DFT results

Task: estimate the r2SCAN+D4 result for Pd2TiIn (Fm-3m).
Answer: formation energy -0.63 eV/atom

Q: What does hybrid DFT (HSE06) give for ZnCr2Se4 (Fd-3m)?
A: The formation energy is -0.90 eV/atom.

Q: What does r2SCAN+D4 give for lithium trivanadate (P21/m)?
A: The formation energy is -2.54 eV/atom.

Experimentally, FeCr2S4 (Fd-3m) has a formation enthalpy of -566.8 kJ/mol (daubreelite, 298.15 K).
Q: What does HSEsol give for spinel iron chromium sulfide (Fd-3m)?
A: The formation energy is -1.03 eV/atom.

As measured, ScIr (Pm-3m) has a formation enthalpy of -180 kJ/mol (give or take 0.031, by direct synthesis calorimetry).
Q: What does BLYP give for B2 ScIr?
A: The formation energy is -1.17 eV/atom.

Measurements on Mg2SiO4 (Pnma) find a formation enthalpy of -2174.4 kJ/mol (forsterite, 298 K, assessed for consistency with phase equilibria).
Q: What does DFT (r2SCAN) give for forsterite (magnesium orthosilicate) (Pnma)?
A: The formation energy is -3.08 eV/atom.

In the lab, SrC2 (I4/mmm) shows a formation enthalpy of -84.5 kJ/mol (tetragonal, 298 K).
Q: What does r2SCAN+D3 give for tetragonal SrC2 (I4/mmm)?
A: The formation energy is -0.14 eV/atom.

Task: estimate the HSE06, corrected for spin-orbit coupling result for Ba2YbTaO6 (Fm-3m).
Answer: formation energy -3.23 eV/atom

As measured, TmPt3 (Pm-3m) has a formation enthalpy of -364 kJ/mol (give or take 0.022, by direct synthesis calorimetry).
Q: What does hybrid DFT (HSE06) give for L12 TmPt3?
A: The formation energy is -1.19 eV/atom.

Q: What does RPBE give for zirconium triselenide (P21/m)?
A: The formation energy is -1.00 eV/atom.

Experimentally, ErCl3 (C2/m) has a formation enthalpy of -998.7 kJ/mol (298 K).
Q: What does DFT (LDA) give for ErCl3 (C2/m)?
A: The formation energy is -2.49 eV/atom.

Task: estimate the vdW-DF-cx result for BaFe2Se3 (Pnma).
Answer: formation energy -0.86 eV/atom